Simulation summary

At the r2SCAN meta-GGA level, KBa2O6At (R-3) shows a static k value of 13.2. At the r2SCAN meta-GGA level, LiScSnPbO₆ (R3) shows a static k value of 15.7. At the r2SCAN+D3(BJ)-ATM level, Li3Ag2AuF6 (C2/m) shows a static k value of 7.8. According to r2SCAN meta-GGA, Mg₄SnSiO₈ (I4̄) has a static k value of 8.7. According to r2SCAN meta-GGA, Cs2TeSOF4 (Cm) has a static k value of 7.7. At the GGA-PBEsol level, AlTaO₄ (Cmmm) shows a static k value of 45.3. At the r2SCAN meta-GGA level, PbN₃Cl (P2₁/m) (+0.8% uniaxial strain along [001]) shows a static k value of 43.0. At the r2SCAN meta-GGA level, Ga₂AlBP₄ (R3m) (remark: doubtful) shows a static k value of 10.7. According to GGA-PBEsol, ordered Ge₂.₅Si₀.₅N₄ (F4̄3m) has a static k value of 15.8. According to r2SCAN+D3(BJ)-ATM, BeZn₂S₃ (Imm2) (at 3 GPa) has a static k value of 7.8. At the r2SCAN meta-GGA level, KAgZnS₂ (P2/c) shows a static k value of 11.6. At the r2SCAN meta-GGA level, In₄S₄TeSe (Imm2) (+3% shear strain between [010] and [001]) shows a static k value of 7.8. According to GGA-PBEsol, SnZrSe₄ (I4̄) (remark: doubtful) has a static k value of 13.4. According to r2SCAN meta-GGA, KMgTlF₄ (I4mm) has a static k value of 12.4. At the GGA-PBEsol level, tetragonal SrWO₄ shows a static k value of 9.4. Experimentally, it has a static permittivity of 8.6 (powder, microwave permittivity measurement). At the GGA-PBEsol level, ordered Hf₀.₅Zr₀.₅O₂ (Pmn2₁) shows a static k value of 26.5. Experiment gives Hf0.5Zr0.5O2 (orthorhombic Pca2_1 (ferroelectric), Pca21) a static permittivity of 32 (film, 10 nm, 300 K, capacitance-electric field measurement). According to r2SCAN meta-GGA, MgZnCd2Te4 (Cm) (+3% biaxial strain in the (010) plane) (remark: doubtful) has a static k value of 10.4. According to GGA-PBEsol, CsRbCa₂As₂ (P4mm) has a static k value of 12.8. At the r2SCAN meta-GGA level, AgGaGeSe₄ (I4̄) (-1.2% uniaxial strain along [100]) shows a static k value of 10.3. According to r2SCAN meta-GGA, SrZrO3 (Pnma) (-1% biaxial strain in the (001) plane) has a static k value of 33.3. In the lab, unstrained SrZrO3 (Pnma) shows a static permittivity of 30 (ceramic, at 7 GHz). According to r2SCAN meta-GGA, ZnAlBSe₄ (I4̄) has a static k value of 8.5. At the GGA-PBEsol level, FrNa2AsS4 (I-42m) shows a static k value of 7.5. According to r2SCAN meta-GGA, shirokshinite (KNaMg₂Si₄O₁₀F₂) (-4.5% uniaxial strain along [100], other dimensions held) has a static k value of 5.8. At the r2SCAN meta-GGA level, TeO3 (R-3c) (+1% uniaxial strain along [0001]) shows a static k value of 12.8.